{"compound": "InO", "space_group": "I4/mmm, No. 139", "method": "r2SCAN+rVV10", "shear modulus G [GPa]": 26, "modulus of elasticity in tension [GPa]": 70}
{"compound": "MgSb2Te4", "space_group": "R-3m, No. 166", "system": "temperature: 300, bands: hse06, carriers: electrons, doping: 19", "method": "AMSET without the carriers' screening of phonons (r2SCAN's bands fitted to HSE06's, with spin-orbit coupling)", "μe (AMSET, 300 K) [cm²/(V s)]": 174, "AMSET electron mobility along the second-best axis at 300 K [cm²/(V s)]": 206, "fraction of electron scattering due to polar phonons in the pure crystal at 300 K [%]": 95, "electron POP scattering rate at 300 K (undoped crystal) [per ps]": 41.2, "AMSET-calculated mobility at 300 K for an electron concentration of 10¹⁹ cm⁻³ [cm²/(V s)]": 151, "electrical conductivity at an electron concentration of 10¹⁹ cm⁻³ and 300 K (AMSET) [S/cm]": 241}
{"compound": "RbKNaAlH2F4", "space_group": "P42/mmc, No. 131", "method": "r2SCAN+rVV10", "ρ [g/cc]": 3.13, "energy above the lowest-energy combination of other phases [meV/atom]": 18, "cohesive energy per atom [eV per atom]": 3.93}
{"compound": "MgNiGa2Al11", "space_group": "I4mm, No. 107", "method": "r2SCAN meta-GGA", "ρ [g/cc]": 3.66, "cohesive energy per atom [eV per atom]": 3.51, "DOS at the Fermi level [per eV per atom]": 0.364}
{"compound": "Li5Mg2Cu4Ge4", "space_group": "F-43m, No. 216", "method": "r2SCAN+rVV10", "lowest principal plasma energy [eV]": 5.27, "intermediate principal plasma energy normalized to the largest": 1, "fraction of incident solar radiation absorbed by a flat surface [%]": 37}
{"compound": "chalcopyrite BeCN2", "system": "carriers: holes", "method": "PBEsol, with the gap widened to HSE06's", "ion-clamped dielectric constant (Eg increased to the HSE06 value)": 4.4, "static permittivity εs (HSE06-corrected band gap)": 6.7}
{"compound": "LiHf4Te8", "space_group": "C2/m, No. 12", "method": "r2SCAN+rVV10", "ρ [g/cc]": 7.66, "energy above the lowest-energy combination of other phases [meV/atom]": -2, "cohesive energy per atom [eV per atom]": 4.73, "DOS at the Fermi level [per eV per atom]": 0.32}
{"compound": "rhombohedral Sb2Se3", "space_group": "R-3m", "method": "r2SCAN+rVV10", "bulk modulus K [GPa]": 36, "lab value": "Sb2Se3 (Pnma): bulk modulus = 30 GPa (powder, pressure-volume equation of state)"}
{"compound": "Mg2InB2", "space_group": "R-3m, No. 166", "system": "spin-orbit: if heavy", "method": "anisotropic Eliashberg theory in r2SCAN", "superconducting transition temperature from anisotropic Eliashberg theory in r2SCAN, including any correction for spin-orbit coupling [K]": 0.5}
{"compound": "Hf3B2C2", "space_group": "R-3m, No. 166", "method": "r2SCAN meta-GGA", "E_f [eV per atom]": -1.0}
{"compound": "Sr2Pb", "space_group": "Pnma, No. 62", "method": "HSE06 with spin-orbit coupling", "E_inv (HSE06, negative for inverted bands) [eV]": 0.10, "SOC-included electronic gap at the HSE06 level [eV]": 0.10, "topologically nontrivial band gap calculated with HSE06 [eV]": 0.00}
{"compound": "LiAsSe2", "space_group": "R-3m, No. 166", "method": "r2SCAN+rVV10", "average volume per atom [Å^3/atom]": 20, "lab value": "LiAsSe2 (Cc): volume = 21.74 Å³/atom (100 K, diffraction)"}